Task: estimate the GGA-PBEsol result for Cu2ZnGeSe4 in Fmm2, No. 42.
Answer: mean atomic volume 21 Å³/atom
Experiment gives Cu2ZnGeSe4 (I-42m) a volume of 21.73 Å³/atom (diffraction).

Task: estimate the r2SCAN+rVV10 result for a sheet of Ta2NiS4 in P-3m1, No. 164 (thickness 1 layer) (remark: doubtful).
Answer: vacuum work function 5.8 eV

Task: estimate the SevenNet-0 (machine-learned potential) result for the (100) face of Ta6Nb5 in C2/m, No. 12 (thickness t = 17.6 Å).
Answer: surface energy γ 2.6 J/m²

Task: estimate the HSE12s+SOC result for the (100) surface of BaScAu in P4/nmm (12.0 Å film).
Answer: vacuum work function 2.5 eV

Q: What does PET-OMat-S (machine-learned potential) give for BaAgInP2 in C2/m?
A: The bulk modulus B0 is 41 GPa.

Q: What does SCAN+rVV10 give for K2AlGaSe4 in C2, No. 5?
A: The directionally averaged hole effective mass (harmonic mean) is 1.068 m₀.

Q: What does r²SCAN give for the (101) surface of Sr2Ag2In in P4/mbm (9.4 Å film)?
A: The N(E) within ~0.2 eV of EF is 0.610 states/eV per atom.

Task: estimate the r²SCAN result for Fe3Co2Ni7 in C2, No. 5.
Answer: net magnetization 1.4 μB per atom

Q: What does GGA-PBEsol give for KFeAgF6 in C2, No. 5?
A: The maximum atom-resolved spin moment is 3.511 Bohr magnetons.

Task: estimate the r²SCAN result for Bi3PS3 in P2_1/m, No. 11 (remark: doubtful: it includes the strain energy of another functional's geometry).
Answer: heat of formation -0.2 eV/atom

Q: What does optB88-vdW give for Sr2MnO3F in P4/nmm, No. 129 (remark: not the ground state)?
A: The N(E) within ~0.4 eV of EF is 0.161 states/eV per atom, the spin polarization near EF is 94.04 % and the maximum atom-resolved spin moment is 3.424 Bohr magnetons.

Q: What does r²SCAN give for the (010) face of ZrInSb2 in Amm2, No. 38 (thickness t = 4.0 Å)?
A: The computed VBM–CBM gap is 0.0 eV.

Q: What does r2SCAN+D3(BJ) give for the (110) face of ordered Hf0.8Ti0.2N in I4/m, No. 87 (thickness t = 10.0 Å)?
A: The surface energy γ is 2.8 J/m².

Q: What does MACE-MPA-0+D3(BJ) (machine-learned potential) give for Mg3Zn3SeO5 in R32, No. 155 (remark: doubtful: the cell and its end members may not have kept one structure)?
A: The excess enthalpy over a mechanical mixture of P-6m2 MgZnO2 and P-6m2 MgZnSe2 is 152.3 meV atom⁻¹.

Q: What does GGA-PBEsol give for the (110) face of Cs2SrSn2S4 in C2/m, No. 12 (thickness t = 7.9 Å)?
A: The E_vac − E_CBM is 2.8 eV.

Q: What does DFT-LDA give for the (11-20) face of SrCoNi2 in R-3m, No. 166 (thickness t = 4.0 Å)?
A: The vacuum work function is 3.7 eV.

Q: What does r²SCAN give for Mg5Sn2 in Ibam, No. 72?
A: The heat of formation is -0.1 eV/atom.

Q: What does HISS give for a neutral silver-site vacancy in ordered Mg2.5Zn0.5Ag in Pbam, No. 55 (periodic cell with 32 atoms)?
A: The N(E) within ~0.4 eV of EF is 0.247 states/eV per atom.

Task: estimate the HSE result for a neutral Au-on-Cu antisite in AuCuSn3 in P-1 (30-atom cell).
Answer: N(E) within ~0.4 eV of EF 0.365 states/eV per atom

Task: estimate the HSE result for tin substituting for bismuth in a sheet of CuZnBi (1 in every 8 substituted) (remark: doubtful: it includes the strain energy of another functional's geometry).
Answer: energy of substitution 0.4 eV

Task: estimate the r2SCAN+D3(BJ) result for a sheet of HfSn2S6 in C2/m, No. 12 (2L).
Answer: ionization energy 6.9 eV

Q: What does r2SCAN+SOC give for a neutral indium-site vacancy (10-fold site) in Ba3In5 in P6_3/mmc, No. 194 (barium-rich, 32 atoms/cell)?
A: The ΔEf is 0.7 eV.

Task: estimate the optB88-vdW result for a neutral cobalt-site vacancy (site 1 of 2) in RuCo2CuAl4 in P4/mmm, No. 123 (32-atom supercell, referenced to the pure elements) (remark: doubtful: it includes the strain energy of another functional's geometry).
Answer: ΔEf 1.0 eV

Q: What does HSE12s give for the (010) face of Y5HfN6 in C2/m, No. 12 (thickness t = 5.1 Å) (remark: doubtful: it includes the strain energy of another functional's geometry)?
A: The surface energy γ is 2.5 J/m².

Task: estimate the PBEsol+U result for the (010) face of AgMnO4 in P2_1/c, No. 14 (thickness t = 12.5 Å) (remark: doubtful: it includes the strain energy of another functional's geometry).
Answer: surface energy γ 0.3 J/m²

Task: estimate the AM05 result for Mn2VPO7 in Cm.
Answer: maximum atom-resolved spin moment 4.025 Bohr magnetons

Task: estimate the HISS result for a (110) film of RuPdGa2 (about 9 Å thick, with Sn for the outermost Ga).
Answer: vacuum work function 4.4 eV

Task: estimate the MS0 result for Mg2HgSe3 in Cc, No. 9.
Answer: conduction-band effective mass 0.19 m₀

Task: estimate the PET-OMat-S (machine-learned potential) result for a neutral lanthanum-site vacancy in BaLaMn2S5 in P4/mmm, No. 123 (36-atom supercell, referenced to the pure elements) (remark: not the ground state).
Answer: ΔEf 6.4 eV

Task: estimate the DFT-LDA result for a sheet of In2HfSe3 in P21/m (2 layers) (remark: doubtful: the gap is so narrow that the bands may be inverted).
Answer: directionally averaged hole effective mass (harmonic mean) 0.537 m₀

Q: What does HSE give for RbKGe2H6 in Pm, No. 6?
A: The mean atomic volume is 18 Å³/atom.

Q: What does AM05 give for SnGe2SiS8 in P-4?
A: The conduction-band effective mass is 0.67 m₀.